First-principles data

When HgZn5S6 (mercury zinc sulfide) [P3m1] is calculated with Stillinger-Weber (force field), the volume is 20.6 Å³ per atom. We ran DFT-PBEsol on YGa2AlN4 [Pm] (+1.6% uniaxial strain along [100]) and found that its volume is 12.6 Å³ per atom. When Cs4BiTaCl12 (cesium bismuth tantalum chloride) [R-3m] is calculated with PET-MAD-S 1.6+D3(BJ) (machine-learned potential), the volume is 31.4 Å³ per atom. We ran vdW-DF-cx on Ca2Zn5O7 [R3m] and found that its volume is 13.3 Å³ per atom. We ran MS2 on zinc-blende HfC (+2.4% uniaxial strain parallel to [111]) and found that its volume is 15.9 Å³ per atom. When AlBN2 [P-3m1] (at 6 GPa) is calculated with PBE+D3(BJ), the volume is 10.6 Å³ per atom. When Nb4CP3 [Pmmm] (at 20 GPa) is calculated with DFT-PBEsol, the volume is 13.5 Å³ per atom. When WMoO6 [Fm-3m] is calculated with DFT-PBE, the volume is 13.9 Å³ per atom. We ran DFT-PBEsol on BaNa2S2 (barium sodium sulfide) [P-3m1] and found that its volume is 26.5 Å³ per atom. When murdochite-type Ni6MnO8 [Fm-3m] (-0.5% uniaxial strain parallel to [110]) is calculated with DFT-PBE (remark: not the ground state), the volume is 9.8 Å³ per atom. Measurements on unstrained Ni6MnO8 (Fm-3m) find a volume of 9.60 Å³/atom (diffraction). We ran PBE+U on Zn2Mn3O8 (zinc manganese oxide) [C2/m] and found that its volume is 10.8 Å³ per atom. When A15 Ta3Sn is calculated with DFT-PBE, the volume is 19.0 Å³ per atom. Experiment gives Ta3Sn (Pm-3n) a volume of 18.36 Å³/atom (diffraction). When GeSiO4 [Cmmm] (-1% uniaxial strain parallel to [100]) is calculated with rigid-ion Morse (force field), the volume is 8.8 Å³ per atom. We ran DFT-PBEsol on cubic PbTiO3 [Pm-3m] and found that its volume is 12.1 Å³ per atom. Experimentally, PbTiO3 (P4mm) has a volume of 12.68 Å³/atom (298 K, diffraction). We ran PET-OMat-S (machine-learned potential) on ZrNb5CN5 [P3m1] (+2% uniaxial strain parallel to [11-20]) and found that its volume is 11.3 Å³ per atom. We ran DFT-PBEsol on MoW2S9 [Cmmm] (at 3 GPa) and found that its volume is 26.2 Å³ per atom. We ran DFT-PBEsol on Mg2AgBiO4 (magnesium silver bismuth oxide) [Pmc2_1] and found that its volume is 13.4 Å³ per atom. When alpha-MoB2 is calculated with PET-MAD-S 1.6 (machine-learned potential), the volume is 8.8 Å³ per atom. In the lab, it shows a volume of 8.27 Å³/atom (diffraction). We ran rigid-ion Morse (force field) on Al2O3 [R3m] (+2.4% uniaxial strain along [0001]) and found that its volume is 8.9 Å³ per atom. When unstrained Al2O3 (R-3c) is measured, the volume is 8.48 Å³/atom (diffraction). When In2GaPAs2 [P3m1] is calculated with MACE-MPA-0 (machine-learned potential), the volume is 26.7 Å³ per atom. We ran SCAN on rock-salt NbC [Fm-3m] and found that its volume is 11.2 Å³ per atom. In the lab, it shows a volume of 11.16 Å³/atom (diffraction). When Ba2CuO2Cl [R-3m] (+1% biaxial strain in the (0001) plane) is calculated with DFT-PBEsol, the volume is 24.5 Å³ per atom. Experimentally, unstrained Ba2CuO2Cl (R-3m) has a volume of 24.99 Å³/atom (diffraction). We ran BLYP on RuCoNiSi6 (ruthenium cobalt nickel silicide) [I4mm] and found that its volume is 14.7 Å³ per atom. We ran DFT-PBEsol on Ba2LaCu2TlO7 [Pmm2] and found that its volume is 14.6 Å³ per atom. When Ga6PAs5 [Cm] is calculated with MACE-MPA-0+D3(BJ) (machine-learned potential), the volume is 22.4 Å³ per atom. We ran PET-OMAD-S (machine-learned potential) on Ti2PbC MAX phase (biaxially strained by -0.75% in the (0001) plane) and found that its volume is 15.1 Å³ per atom. When CeFeCoGe2 (cerium iron cobalt germanide) [I-4m2] (biaxially strained by +2% in the (001) plane) is calculated with PET-OMat-S (machine-learned potential), the volume is 16.9 Å³ per atom. We ran PBE+D3(BJ) on GaAlAsSb [P3m1] (biaxially strained by -1% in the (0001) plane) and found that its volume is 25.3 Å³ per atom. When Ti2GaAl intermetallic [P4/mmm] (biaxially strained by +1.5% in the (001) plane) is calculated with DFT-PBE, the volume is 16.3 Å³ per atom. When Al (biaxially strained by +2% in the (001) plane) is calculated with DFT-PBEsol, the volume is 16.6 Å³ per atom. In the lab, unstrained Al (Fm-3m) shows a volume of 16.41 Å³/atom (diffraction). We ran MACE-MPA-0 (machine-learned potential) on IrPtCuAl3 [P4mm] and found that its volume is 13.7 Å³ per atom. When TaBGe2 [P3m1] is calculated with DFT-r2SCAN, the volume is 17.1 Å³ per atom.